Calculated properties

In experiments on unstrained CdGa2O4 (Fd-3m), the band gap is 3.5 eV (powder, diffuse reflectance). Calculations on spinel CdGa2O4 (space group Fd-3m, No. 227) (+1% strain applied along the [110] axis) with HSE06@PBE yield a calculated E_g^dir of 3.028 eV. Calculations on AgZrS2 (space group R3m, No. 160) with PBE yield a cell volume per atom of 19.6 Å³ per atom. Calculations on delta-WN ((11-20) plane strained biaxially by -0.5%) with PBEsol yield a softest optical mode frequency at q = 0 (negative if unstable) of 489.4 cm⁻¹. Calculations on 3R-MoSe2 with PBE+D3(BJ) yield a softest optical mode frequency at q = 0 (negative if unstable) of 168.4 cm⁻¹.